1. monoclinic Ti2MnCl6 (No. 15): r2SCAN+U cell volume per atom 24.3 Å³/atom
2. trigonal SnZnNiMn6 (No. 156): DFT-r2SCAN ΔH_f -0.07 eV atom⁻¹
3. tetragonal Co2NiZn2Se5 (No. 115): DFT-r2SCAN max. atomic moment 2.29 Bohr magnetons, saturation magnetization 0.00 T, unsigned degree of spin polarisation at E_F 0.0 %, FM stabilisation energy against the most favourable competing order -125 meV per magnetic atom
4. L21 AlFeCo2: DFT-r2SCAN ΔH_f -0.39 eV atom⁻¹; vs measured: AlFeCo2 (alloy, Pm-3m): formation enthalpy = -90 kJ/mol, or -0.2332 eV/atom (298 K, high-temperature direct synthesis calorimetry)
5. Ba2Co2O5 (P4/mmm): DFT-r2SCAN magnetic moment per atom 0.00 μB per atom
6. tetragonal ZnNiMn (No. 115): DFT-r2SCAN ΔH_f -0.20 eV atom⁻¹
7. tetragonal SrBaB2O5 (No. 125): DFT-r2SCAN cell volume per atom 12.7 Å³/atom
8. tetragonal SrLi2F4 (No. 97): DFT-HSE06 calculated energy band gap 9.31 eV